Compound; Symmetry; System; Functional; Result; measured
Sr3Zn4Si2; C2/m, No. 12; -; r²SCAN; "lattice constant a 11.71 Å; lattice constant b 4.314 Å; lattice constant c 8.779 Å; density 4.427 g/cm³; mean distance to the nearest neighbour 2.750 Å; β of the conventional cell 100.9 °"; -
MgZrPd2; P63/mmc, No. 194; -; r²SCAN; "lattice constant a 4.390 Å; lattice constant c 8.563 Å; density 7.631 g/cm³; mean distance to the nearest neighbour 2.706 Å"; -
H6VO3F3; R3m, No. 160; pressurized to 3 GPa; GGA-PBEsol; "lattice constant a 7.102 Å; lattice constant c 7.436 Å; density 2.484 g/cm³; mean distance to the nearest neighbour 1.195 Å; shortest distance from H to its first shell of neighbours 1.010 Å; longest distance from H to its first shell of neighbours 1.010 Å"; -
As2SSe2; C2/m, No. 12; pressurized to 0.5 GPa; r²SCAN+D3(BJ); "lattice constant a 13.49 Å; lattice constant b 3.666 Å; lattice constant c 9.351 Å; density 4.910 g/cm³; mean distance to the nearest neighbour 2.399 Å"; -
RuCoIr6; P4/mmm, No. 123; -; r²SCAN; "lattice constant a 3.802 Å; lattice constant c 7.605 Å; density 19.84 g/cm³; mean distance to the nearest neighbour 2.680 Å; shortest distance from Co to its first shell of neighbours 2.677 Å; longest distance from Co to its first shell of neighbours 2.688 Å"; -
ZrMnIr; Imma, No. 74; -; GGA-PBEsol; "lattice constant a 4.863 Å; lattice constant b 5.305 Å; lattice constant c 7.185 Å; density 12.12 g/cm³; mean distance to the nearest neighbour 2.626 Å"; -
TiMnO3; R3c; -0.8% biaxial strain in the (0001) plane; r²SCAN; "lattice constant a 5.134 Å; lattice constant c 13.91 Å; density 4.730 g/cm³; mean distance to the nearest neighbour 1.911 Å; shortest distance from Mn to its first shell of neighbours 2.081 Å; longest distance from Mn to its first shell of neighbours 2.233 Å"; "unstrained TiMnO3 (LiNbO3 structure (TiMnO3 II), R3c): a = 5.205, c = 13.7 Å; unstrained TiMnO3 (LiNbO3 structure (TiMnO3-II), R3c): density = 4.68 g/cm³"
moganite (SiO2); C2/c; -1.5% uniaxial strain along [100]; r²SCAN; "lattice constant a 13.60 Å; lattice constant b 4.869 Å; lattice constant c 8.677 Å; density 2.660 g/cm³; mean distance to the nearest neighbour 1.611 Å; shortest distance from O to its first shell of neighbours 1.609 Å"; unstrained SiO2 (α-tridymite): density = 2.27 g/cm³ (298 K)
MnNi2; P21/m, No. 11; ε_[100] = -1.5%, uniaxial; GGA-PBEsol; "lattice constant a 2.443 Å; lattice constant b 4.041 Å; lattice constant c 6.605 Å; density 8.929 g/cm³; mean distance to the nearest neighbour 2.443 Å; shortest distance from Ni to its first shell of neighbours 2.443 Å"; -
CoRhPt4; Cmmm, No. 65; -; GGA-PBEsol; "lattice constant a 3.826 Å; lattice constant b 11.55 Å; lattice constant c 3.835 Å; density 18.46 g/cm³; mean distance to the nearest neighbour 2.660 Å"; -
NbWZr2S8; P3m1, No. 156; -; r²SCAN+D3(BJ); "lattice constant a 3.399 Å; lattice constant c 24.61 Å; density 4.825 g/cm³; mean distance to the nearest neighbour 2.505 Å; shortest distance from S to its first shell of neighbours 2.462 Å; longest distance from S to its first shell of neighbours 2.540 Å"; -
Ti2V2CN3; Cmmm, No. 65; -; r²SCAN; "lattice constant a 5.927 Å; lattice constant b 8.385 Å; lattice constant c 2.966 Å; density 5.671 g/cm³; mean distance to the nearest neighbour 2.061 Å; shortest distance from Ti to its first shell of neighbours 2.084 Å"; -
Ba3Tb2O5Cl2; I4/mmm, No. 139; under biaxial strain of +1.2% in the (110) plane; GGA-PBEsol; "lattice constant a 4.413 Å; lattice constant c 24.99 Å; density 6.011 g/cm³; mean distance to the nearest neighbour 2.487 Å; shortest distance from Tb to its first shell of neighbours 2.146 Å; longest distance from Tb to its first shell of neighbours 2.226 Å"; unstrained Ba3Tb2O5Cl2 (I4/mmm): a = 4.432, c = 24.765 Å (single crystal, 200 K, single-crystal X-ray diffraction)
NbSiSe; P4/nmm, No. 129; under biaxial strain of +0.8% in the (001) plane; r²SCAN+D3(BJ); "lattice constant a 3.445 Å; lattice constant c 9.246 Å; density 6.050 g/cm³; mean distance to the nearest neighbour 2.592 Å; shortest distance from Se to its first shell of neighbours 2.714 Å; longest distance from Se to its first shell of neighbours 2.714 Å"; -
Mg2V3O8; C2/m; -3% biaxial strain in the (001) plane; HSE06; "lattice constant a 10.24 Å; lattice constant b 5.534 Å; lattice constant c 4.843 Å; density 4.227 g/cm³; mean distance to the nearest neighbour 1.858 Å; shortest distance from V to its first shell of neighbours 1.822 Å"; -
chalcopyrite-type ZnSnSb2; -; ε_[110] = +1.6%, uniaxial; r²SCAN; "lattice constant a 6.361 Å; lattice constant c 12.58 Å; density 5.583 g/cm³; mean distance to the nearest neighbour 2.694 Å; shortest distance from Zn to its first shell of neighbours 2.647 Å; longest distance from Zn to its first shell of neighbours 2.661 Å"; "unstrained ZnSnSb2 (I-42d): a = 6.284, c = 12.556 Å (295 K, powder XRD); unstrained ZnSnSb2 (chalcopyrite, I-42d): density = 5.752 g/cm³ (X-ray)"
Fe2Pd9Bi; P4/mmm, No. 123; -; r²SCAN; "lattice constant a 3.953 Å; lattice constant c 11.79 Å; density 11.53 g/cm³; mean distance to the nearest neighbour 2.726 Å"; -
NbGe2; I4/mmm, No. 139; under biaxial strain of -0.75% in the (001) plane; r²SCAN; "lattice constant a 3.362 Å; lattice constant c 8.534 Å; density 8.203 g/cm³; mean distance to the nearest neighbour 2.759 Å; shortest distance from Ge to its first shell of neighbours 2.759 Å; longest distance from Ge to its first shell of neighbours 2.867 Å"; unstrained NbGe2 (CrSi2 type, P6222): density = 8.295 g/cm³ (X-ray density)
LaPd4Al3; R-3m, No. 166; -; r²SCAN; "lattice constant a 4.287 Å; lattice constant c 26.68 Å; density 7.575 g/cm³; mean distance to the nearest neighbour 2.620 Å"; -
YNiGe2; Cmcm; -; r²SCAN; "lattice constant a 4.102 Å; lattice constant b 16.69 Å; lattice constant c 4.106 Å; density 6.919 g/cm³; mean distance to the nearest neighbour 2.508 Å; shortest distance from Ge to its first shell of neighbours 2.282 Å"; -
Ag2FeCuP2O8; P-4, No. 81; -; r²SCAN; "lattice constant a 5.532 Å; lattice constant c 6.089 Å; density 4.679 g/cm³; mean distance to the nearest neighbour 1.726 Å; shortest distance from Fe to its first shell of neighbours 1.968 Å; longest distance from Fe to its first shell of neighbours 1.968 Å"; -
RhNiCuAl2; P3m1, No. 156; pressurized to 3 GPa; GGA-PBEsol; "lattice constant a 3.954 Å; lattice constant c 5.002 Å; density 6.842 g/cm³; mean distance to the nearest neighbour 2.403 Å"; -
Zr2PdMn3Al2; P3m1, No. 156; -; GGA-PBEsol; "lattice constant a 4.255 Å; lattice constant c 8.160 Å; density 6.587 g/cm³; mean distance to the nearest neighbour 2.556 Å; shortest distance from Pd to its first shell of neighbours 2.558 Å; longest distance from Pd to its first shell of neighbours 2.850 Å"; -
In4Al2P5As; P3m1; -1.6% biaxial strain in the (0001) plane; HSE06; "lattice constant a 4.024 Å; lattice constant c 20.28 Å; density 4.337 g/cm³; mean distance to the nearest neighbour 2.459 Å; shortest distance from In to its first shell of neighbours 2.505 Å; longest distance from In to its first shell of neighbours 2.558 Å"; -